First-principles data

Calculations on La2 Ru1 (space group Pnnm) with DFT (PBE) yield a calculated band gap Eg of 0.00 eV. Calculations on Cs20 K6 O25 Si6 (space group R3) with DFT (r2SCAN) yield a ρ_calc of 4.07 g cm⁻³, a decomposition energy (negative if stable) of 38 meV/atom and a cohesive energy per atom of 4.13 eV atom⁻¹. Calculations on Ga1 Na1 Si1 Te4 (space group I-4) with hybrid DFT (HSE06) yield a calculated direct band gap of 1.19 eV. When TiSnO3 (R-3) is measured, the band gap is 1.82 eV (powder, diffuse reflectance). Calculations on ilmenite TiSnO3 with DFT (r2SCAN) yield a calculated band gap Eg of 1.50 eV. With DFT (r2SCAN), we obtain for Ge1 Os1 Sc1 (space group P-62m) a ρ_calc of 10.62 g cm⁻³, a decomposition energy (negative if stable) of -60 meV/atom, a cohesive energy per atom of 6.04 eV atom⁻¹ and a DOS at the Fermi level of 0.23 per eV per atom. With DFT (r2SCAN), we obtain for the (112) surface plane of Li3 Te2 (space group P4/nmm) a surface formation energy of 0.19 J/m2. With our DFT code (PBEsol), we obtain for a heavily arsenic-doped surface layer (3×10²⁰ cm⁻³, initially 35 nm deep) in silicon with 1×10¹⁸ cm⁻³ background boron after 0.05 s of diffusion at 1200 °C a junction movement during drive-in of 3.90 nm, a sheet resistance Rs of 183 Ω/sq, a junction abruptness of 0.578 nm/decade and a surface concentration of electrically active dopant of 18.8 10¹⁹ cm⁻³. With r2SCAN+rVV10, we obtain for Al4 Hf3 S12 (space group C2/m) a mean atomic volume of 22.4 Å3/atom. Calculations on SnSe:Na (N_Na = 10^16 cm⁻³, T_growth = 540 °C, anion share = 1) with VASP (PBEsol) yield a base-10 logarithm of the hole concentration per cm³ of 20.19 and a log₁₀(compensating charge density/cm⁻³) of 14.01. Calculations on Be1 O7 Si2 Sr2 (space group P-421m) with DFT (r2SCAN) yield a ρ_calc of 3.90 g cm⁻³, a decomposition energy (negative if stable) of 2 meV/atom and a cohesive energy per atom of 6.27 eV atom⁻¹. With DFT (r2SCAN), we obtain for hydrogen in an interstitial position in Mg1 Pd5 (space group P4/mmm) a binding energy Eb of one inserted H atom of 0.40 eV, a volume occupied by a single inserted H atom of 2.7 Å³ and a change in total magnetization of the cell upon insertion of one H atom of 0.00 μ_B. Calculations on Cd1 Cs2 Pt3 Tl4 (space group P6/mmm) with DFT (r2SCAN) yield a net magnetic moment μ of 0.00 μ_B/atom. Calculations on O6 Sb1 Sr2 Y1 (space group C2/m) with DFT (r2SCAN) yield a ρ_calc of 5.68 g cm⁻³, a decomposition energy (negative if stable) of 6 meV/atom and a cohesive energy per atom of 5.67 eV atom⁻¹. Measurements on Hg2 P2 Se6 (C2/c) find a volume of 25.06 Å³/atom (diffraction). With HSE06+D3, we obtain for Hg2 P2 Se6 (space group C2/c) a mean atomic volume of 24.4 Å3/atom. In experiments on LaAlO3 (R-3c), the band gap is 5.6 eV (perovskite). With DFT (r2SCAN), we obtain for rhombohedral LaAlO3 (space group R-3c) a calculated direct band gap of 4.44 eV. Calculations on MoS2: monolayer MoS2 with 1 Ni and 3 O added, structure 677d2c with our DFT code (PBEsol) yield an energy relative to the starting structure of 2.34 eV.